Calculated properties

compound, space group, system, functional, volume per atom [Å^3/atom], experimental value
delafossite GaCuO2, R-3m, at 2.5 GPa, DFT-PBEsol, 10.8, GaCuO2 (R-3m) at ambient pressure: volume = 11.32 Å³/atom (diffraction)
hexagonal MoW2C3, P-6m2, -, DFT-PBEsol, 10.2, -
CsCl-type OsTi, -, -, DFT-PBEsol, 14.3, volume = 14.61 Å³/atom (diffraction)
Ge, -, "biaxial ε∥ = +1.5%, (001) plane", DFT-PBE, 24.5, "unstrained Ge (Fd-3m): volume = 22.64 Å³/atom (298 K, diffraction)"
B1 SrTe, -, -, DFT-PBEsol, 36.0, -
tetragonal InScBiN3, I4mm, -, PET-MAD-S 1.6 (machine-learned potential), 13.7, -
tetragonal Bi2O2Se, I4/mmm, -, PET-OMAD-S (machine-learned potential), 18.2, volume = 18.49 Å³/atom (diffraction)
wurtzite CdTe, P63mc, -, DFT (LDA), 33.6, CdTe (F-43m): volume = 34.01 Å³/atom (diffraction)
cubic Tl3Lu, Pm-3m, -, DFT-PBEsol, 25.0, volume = 24.94 Å³/atom (diffraction)
rhombohedral NaHF2, R-3m, at 4 GPa, DFT (LDA), 10.1, NaHF2 (R-3m) at ambient pressure: volume = 11.98 Å³/atom (diffraction)
O3-CoNaO2, -, at 10 GPa, DFT-PBEsol, 8.7, -
trigonal YAlO3, P3m1, -, DFT-PBEsol, 11.8, YAlO3 (P63/mmc): volume = 12.34 Å³/atom (diffraction)
cubic Al2CuAg, Fm-3m, -, PET-OMAD-S (machine-learned potential), 14.6, -
zinc-blende ZnS, F-43m, +1.2% biaxial strain in the (001) plane, DFT-PBEsol, 19.3, unstrained ZnS (F-43m): volume = 19.78 Å³/atom (diffraction)
gamma-Mg2SiO4, -, "biaxial ε∥ = -1.6%, (001) plane", DFT-PBEsol, 9.2, unstrained Mg2SiO4 (Fd-3m): volume = 9.36 Å³/atom (diffraction)
tetragonal AlScN2, P4/mmm, uniaxially strained by +2.4% along [110], DFT-PBEsol, 10.0, -